Calculated properties

At the BEEF-vdW level, CuPd4 (Fmmm, no. 69) shows a volume of 15.1 Å³/atom. According to PBEsol, Ta3V2 (R-3m, no. 166) has a bulk modulus of 201 GPa. At the PET-OMat-S (machine-learned potential) level, NiCo2Sn2 (P-6m2) (remark: not the ground state) shows a lowest optical phonon at the zone centre (negative if imaginary) of 72.47 cm⁻¹. According to PBEsol, Sn4Al4Sc3Y (Cm, no. 8) has an elastic Debye temperature of 302.2 K. At the TM level, chalcopyrite copper aluminum diselenide shows a volume of 21.2 Å³/atom. Measurements on it find a volume of 21.54 Å³/atom (diffraction). According to SG4, Ga4N2PAs (Pm, no. 6) has a density of states within about 0.2 eV of the Fermi level of 0.112 states/eV per atom. According to SG4, zinc telluride has a volume of 27.9 Å³/atom. In the lab, ZnTe (F-43m) shows a volume of 28.22 Å³/atom (diffraction). At the optB88-vdW level, CdI2-type silicon disulfide (P-3m1, no. 164) shows a calculated band gap of 1.40 eV. At the HSE12 level, ordered MgS0.5Te0.5 (R3m, no. 160) ((0001)-plane biaxial strain: +3%) shows a calculated band gap of 2.71 eV. At the PET-MAD-S 1.6 (machine-learned potential) level, Cd7S4TeSe2 (Cm, no. 8) shows a volume of 27.6 Å³/atom. At the WC level, Ca3Al4Sn2 (P-62m) shows a calculated band gap of 0.00 eV. At the SCAN level, pyrite iridium oxide shows a volume of 9.7 Å³/atom. In the lab, IrO2 (P42/mnm) shows a volume of 10.68 Å³/atom (diffraction).